1. FrLaO₂ (No. 194): DFT-PBEsol V/N 21.2 Å³ per atom
2. ZrAuGa (No. 216): DFT-r2SCAN V/N 20.5 Å³ per atom
3. LaMgNi₂Ga₂ (No. 164): MS-PBEl V/N 17.9 Å³ per atom
4. CsRbSn₂O₃ (No. 166): DFT (LDA) V/N 23.4 Å³ per atom
5. Li₂MgBr₂Cl₂ (No. 65): PET-OMat-S (machine-learned potential) V/N 22.1 Å³ per atom
6. Ba4TeSI2 (P2/m): optB88-vdW V/N 41.2 Å³ per atom
7. WPdNi₄ (No. 216): DFT-r2SCAN V/N 11.8 Å³ per atom
8. Mg₂Cd₄TeSSe₄ (No. 12), biaxially strained by -0.75% in the (001) plane: N12 V/N 21.9 Å³ per atom
9. LaMnGe (No. 129): SevenNet-0 (machine-learned potential) V/N 21.8 Å³ per atom
10. AgCuGa (P-6m2): SevenNet-0 (machine-learned potential) V/N 15.4 Å³ per atom
11. Al₄N₃P (No. 215), under 8 GPa: DFT (LDA) V/N 11.8 Å³ per atom
12. B11 TiAu: DFT-PBEsol V/N 16.4 Å³ per atom [measured: TiAu (Pm-3m): volume 17.23 Å³/atom (diffraction)]
13. Lu2B3C (Imm2): PET-OMAD-S (machine-learned potential) V/N 10.3 Å³ per atom
14. Hg₄ZnS₄Se (No. 160): r2SCAN+rVV10 V/N 24.9 Å³ per atom
15. CsRb2InBr3Cl (Pm): DFT (LDA) V/N 35.9 Å³ per atom
16. NaCaP (No. 216): DFT (LDA) V/N 24.3 Å³ per atom
17. Mg₂GeSiAs₄ (No. 121): DFT-r2SCAN V/N 23.9 Å³ per atom
18. MgAl₂Se₄ (No. 121): DFT (LDA) V/N 23.9 Å³ per atom
19. Cs₄Ag₂CuAuTe₄ (No. 44): HSE12s V/N 37.1 Å³ per atom
20. Os₂B₃ (No. 194): SCAN+rVV10 V/N 9.4 Å³ per atom
21. AgCuSn (No. 107): HSEsol V/N 17.3 Å³ per atom
22. Mg₄AsPN₆ (No. 8): MS-B86bl V/N 11.7 Å³ per atom
23. TaRuIrRh (No. 47): SCAN+rVV10 V/N 14.2 Å³ per atom
24. ZrMo2B2 (I4/mmm): DFT-r2SCAN V/N 12.9 Å³ per atom
25. MgHgTe₂ (No. 115): MS0 V/N 34.1 Å³ per atom
26. K₂SnSe₃ (No. 2), biaxially strained by -1% in the (001) plane: DFT-r2SCAN V/N 33.5 Å³ per atom
27. MgZn₃O₄ (No. 65): PET-MAD-S 1.6 (machine-learned potential) V/N 9.6 Å³ per atom
28. Ti3Mo2 (I4/mmm): DFT-PBEsol V/N 15.7 Å³ per atom
29. BaSrSn₄As₄ (No. 10): DFT (LDA) V/N 27.3 Å³ per atom
30. SnHfO₃ (No. 160), biaxially strained by -3% in the (0001) plane: PET-OMAD-S (machine-learned potential) V/N 13.7 Å³ per atom
31. Cd₂SeTe (No. 115): DFT-PBEsol V/N 31.2 Å³ per atom
32. BeCu2SnTe4 (I-4): DFT-PBEsol V/N 26.4 Å³ per atom